DFT results

Cu3O [P-31m, no. 162] by LDA (VWN) -> density of states within about 0.2 eV of the Fermi level 0.231 states/eV per atom
InGaSe2 [C2/c] by DFT (PBEsol) -> mean distance from the Se site to its 2 nearest neighbours 2.436 Å
Ba2HfS2Se2 [I4/mmm, no. 139], biaxially strained by +2.4% in the (001) plane by SG4 -> energy relative to the unstrained cell 13.40 meV/atom, mean in-plane stress, positive in tension 3.088 GPa
Cu2GaAsSe4 [I-42m, no. 121] by mBEEF -> calculated band gap 0.3 eV
Co4Al3Sn [P4/mmm, no. 123], keeping the Co4Al3Ge lattice by HSE06 hybrid DFT (remark: doubtful) -> lowest optical phonon at the zone centre (negative if imaginary) 112.5 cm⁻¹
rhombohedral BTO [R3m, no. 160], at 15 GPa by r2SCAN meta-GGA -> shear modulus (Hill average) 145.0 GPa, Young's modulus (Hill average) 363.2 GPa, elastic constant C11 440.4 GPa, elastic constant C12 148.3 GPa, elastic constant C13 144.2 GPa, elastic constant C33 443.3 GPa; vs experimental value: BaTiO3 (P4mm) at ambient pressure: Young's modulus 110 GPa (ceramic, poled); BaTiO3 (tetragonal, P4mm) at ambient pressure: shear modulus 67 GPa (293 K, polycrystal average from single-crystal data)
KNa2InCl6 [R-3, no. 148] by r2SCAN meta-GGA -> lowest optical phonon at the zone centre (negative if imaginary) 65.82 cm⁻¹, mean electronic relative permittivity 2.510, long-wavelength refractive index (mean over directions) 1.584, birefringence (extraordinary less ordinary index) 0.033
GaGePb [R-3m, no. 166] by PBEsol+D3(BJ) (remark: doubtful: it includes the strain energy of another functional's geometry) -> formation energy 0.3 eV per atom
half-Heusler HfPtGe [F-43m, no. 216], +2.4% (111) biaxial strain, out-of-plane dimension fixed by r2SCAN meta-GGA -> energy relative to the unstrained cell 24.81 meV/atom, mean in-plane stress, positive in tension 8.306 GPa
Zn3S2Te [I-4m2, no. 119], -1% uniaxial deformation along [001] by DFT (PBEsol) -> volume 22 Å³ per atom
HfW2S2Se4 [P3m1, no. 156] by rVV10 -> calculated band gap 0.0 eV
MgIrRhAl [F-43m, no. 216] by HSE06 hybrid DFT -> formation energy -1.0 eV per atom
cobalt carbodiimide [R-3m, no. 166] by r2SCAN meta-GGA (remark: doubtful: a missing or small moment may come from starting with too little spin, or none) -> density of states within about 0.4 eV of the Fermi level 0.403 states/eV per atom, highest zone-centre vibration of the computed cell 1977 cm⁻¹
RhPt3 [Pm-3m, no. 221] by DFT-LDA (remark: doubtful) -> mean Fermi velocity 3.291 10⁵ m/s
Ti2NAs [R3m] by DFT (PBEsol) -> bulk modulus 195 GPa
Cu2NiSiO4 [P2/m], +1.6% uniaxial strain along [001] by PBE0 -> largest spin moment on one atom 1.712 μB, energy relative to the unstrained cell 2.220 meV/atom, uniaxial stress, positive in tension 4.498 GPa
Al2NP [R3m, no. 160], biaxially strained by -1.2% in the (0001) plane by DFT-LDA -> calculated band gap 0.0 eV
GaAlBAs3 [P3m1, no. 156], at 5 GPa by PET-OMat-S (machine-learned potential) -> mean lattice thermal conductivity at 300 K 22.83 W/(m K), lattice thermal conductivity across the c axis at 300 K 26.62 W/(m K), lattice thermal conductivity along the c axis at 300 K 15.26 W/(m K), mean lattice thermal conductivity at 300 K with a single isotope of each element 23.16 W/(m K)
CdHgZn2Se4 [P3m1], at 4 GPa by DFT (PBEsol) (remark: without LO-TO splitting) -> highest zone-center phonon 245 cm⁻¹
HfCuAl [P-6m2] by r2SCAN+rVV10+SOC -> formation energy -0.4 eV per atom
Ca2ScS3 [P-3m1] by DFT (PBEsol) -> elastic constant C33 132.9 GPa, elastic constant C44 64.78 GPa, Poisson's ratio (Hill average) 0.222, longitudinal speed of sound in a polycrystal 6.892 km/s, transverse speed of sound in a polycrystal 4.121 km/s, elastic Debye temperature 498.7 K
CsPSSe2 [Immm], +1.6% uniaxial strain along [100] by HSE06 hybrid DFT -> volume 36 Å³ per atom
AsBi2P3 [Cm, no. 8] by HSE06+D3(BJ) (remark: doubtful: the gap is so narrow that the bands may be crossed or inverted) -> calculated band gap 0.1 eV
VNi2Zn [P4/mmm, no. 123] by PBEsol+SOC -> density of states within about 0.2 eV of the Fermi level 0.666 states/eV per atom
K3NaMoWO8 [P3m1, no. 156], +1% strain along [11-20], no Poisson relaxation by r2SCAN meta-GGA (remark: without LO-TO splitting) -> highest zone-center phonon 957 cm⁻¹
WC2 [R-3m], on the lattice of WB2 by r2SCAN meta-GGA (remark: without LO-TO splitting) -> highest zone-center phonon 782 cm⁻¹
alpha-GeTe [R3m], at 0.5 GPa by mBEEF -> volume 26 Å³ per atom; vs experimental value: GeTe (Fm-3m) at ambient pressure: volume 27.16 Å³/atom (diffraction)
AlBN2 [Pm], +1.2% biaxial strain in the (100) plane by r2SCAN+rVV10 -> lattice constant a 3.124 Å, lattice constant b 2.816 Å, lattice constant c 4.477 Å, density 2.852 g/cm³, mean distance to the nearest neighbour 1.533 Å, shortest distance from B to its first shell of neighbours 1.368 Å
AgIn2AlF6 [Fm-3m, no. 225] by PET-MAD-S 1.6 (machine-learned potential) (remark: doubtful: the cell is unstable against strain in DFT) -> elastic constant C11 87.19 GPa, elastic constant C12 54.36 GPa, elastic constant C44 -2.36 GPa
MgCu2SiSe4 [I-42m] by DFT-LDA -> hole mass (harmonic mean over directions) 0.281 m_e
ReMoSSe3 [P3m1, no. 156] by rVV10 -> lowest optical phonon at the zone centre (negative if imaginary) 24.60 cm⁻¹
LuCuGa [P6_3/mmc, no. 194] by DFT (PBEsol) -> lowest optical phonon at the zone centre (negative if imaginary) 65.36 cm⁻¹